r²SCAN gives AgAu₂Sb in Amm2 a ρ of 13.10 g/cm^3, an avg. NN distance rNN of 2.830 angstrom, an a of 4.672 angstrom, a unit-cell edge length b of 6.898 angstrom, a unit-cell parameter c of 9.810 angstrom and a mean bond length between the Sb site and its 12 nearest neighbours of 3.107 angstrom.

r2SCAN+D3(BJ) gives ReNb₂WS₈ in Pmm2 (-2% isotropic strain within the (001) plane) a volume of 18 Å3/atom.

r²SCAN gives AlTl₃ in P-6m2 (pressure: 2 GPa) (remark: doubtful) a density of states within about 0.2 eV of the Fermi energy of 0.303 states/eV per atom.

As measured, Na2S (Fm-3m) has a formation enthalpy of -365 kJ/mol (298 K, thermochemical tables). GGA-PBEsol predicts that Na2S in P63/mmc (remark: doubtful: it includes the strain energy of another functional's geometry) has a heat of formation of -1.0 eV per atom.

PET-OMAD-S (machine-learned potential) predicts that Ti₂PbSrO₆ in I-42m (+3% isotropic strain within the (001) plane) has an elastic strain energy of 19.06 meV per atom and an average of the two in-plane principal stresses (tension taken as positive) of 8.570 GPa.

SCAN gives a nanosheet of molybdenum disulfide (MoS₂) (+0.5% in-plane uniaxial strain perpendicular to the shortest lattice vector) a computed Eg of 1.7 eV.

Measurements on ScN (Fm-3m) find a bulk modulus of 221 GPa (powder, synchrotron XRD in a diamond anvil cell to 53.9 GPa). GGA-PBEsol predicts that scandium nitride (ScN) in P6₃mc (in the InN lattice) has a bulk modulus of 101 GPa.

Measurements on unstrained CoFe (CuZn type, Pm-3m) find an ordered moment of 3 μB (for Fe, ordered state). GGA-PBE predicts that CoFe in P-6m2 (-0.5% biaxial strain in the (0001) plane) has a density of states within about 0.2 eV of the Fermi energy of 1.485 states/eV per atom, a mean magnitude of the group velocity on the Fermi surface of 2.306 10⁵ m/s, a spin polarization near EF of -66.00 %, a largest on-site spin moment of 2.432 μ_B, an elastic strain energy of 0.737 meV per atom and an average of the two in-plane principal stresses (tension taken as positive) of -1.753 GPa.

GGA-PBE predicts that a nanosheet of MoVSe₄ has a net magnetization of 0.1 Bohr magnetons per atom.

MACE-MPA-0 (machine-learned potential) gives ordered NiGe₀.₁₂₅Si₀.₈₇₅ in R3 a C44 of 56.79 GPa, a Poisson's ratio (Hill) of 0.349, a polycrystalline longitudinal elastic wave velocity vl of 6.259 km s⁻¹, a speed of sound (shear waves, polycrystal) of 3.011 km s⁻¹ and a ΘD (elastic) of 447.5 K.

GGA-PBE gives a nanosheet of Mo₃S₄Se₂ (under an in-plane biaxial strain of -0.5%) (remark: doubtful) a conduction band minimum below the vacuum level of 4.1 eV.

r²SCAN predicts that SnCdSe2 in P4/mmm (+1.2% uniaxial strain along [001]) has a volume of 25 Å3/atom.

SCAN gives VTaO₄ in Pmmm a net magnetization of 0.3 Bohr magnetons per atom.

GGA-PBE predicts that Ba3In2O6 in I4/mmm (+2.4% uniaxial strain along [001], other dimensions held) has an elastic strain energy of 4.322 meV per atom and a tension-positive uniaxial stress of 3.128 GPa.

GGA-PBEsol predicts that PtRuBe₂ in P4/mmm (pressure: 2 GPa) has an a of 2.765 angstrom, a unit-cell parameter c of 5.603 angstrom, a ρ of 12.18 g/cm^3 and an avg. NN distance rNN of 2.391 angstrom.

PBE+D2 gives tellurium (Te) in C2/m a density of states within about 0.2 eV of the Fermi energy of 0.493 states/eV per atom and a total-energy difference E − E_P3121 of 26.23 meV per atom.